Calculated properties

[r2SCAN+SOC] Mg₂RhAu (No. 225), neutral rhodium on the magnesium site, cell size N_atoms = 32: density of electronic states g(E) within roughly 0.4 eV on either side of the Fermi level = 0.483 states/eV per atom
[r²SCAN] Mg2Zn3O5 (Cm), Al substituting for Zn (site 1 of 2), 1 in 9: substitution energy E_sub = -2.38 eV
[HSE06] BaMgY₂O₅ (No. 71), (100) face, 5.6 Å thick film: E_surf = 1.35 J m⁻²
[PBEsol] CsPO2H2 (Pnma): volume per atom = 18.4 Å³ per atom; vs lab value: volume = 18.31 Å³/atom (298 K, diffraction)
[HSE06] BeAg2SiTe2Se2 (C2): median optical transition energy = 5.585 eV, energy relative to the composition-weighted average of BeAg₂SiTe₄ and BeAg₂SiSe₄ in their I4̄ forms = 14 meV per atom
[PBEsol] PbCdSn2Se4 (P-1), Sb substituting for Pb, 1 in 4: substitution energy E_sub = 1.10 eV
[r²SCAN] RuSeTe (P213), (001) surface, 9.2 Å film: E_surf = 0.96 J m⁻²
[HSE06] Zr2CoAl8 (P4/mmm), neutral Zr interstitial, 33-atom cell: density of electronic states g(E) within roughly 0.4 eV on either side of the Fermi level = 0.308 states/eV per atom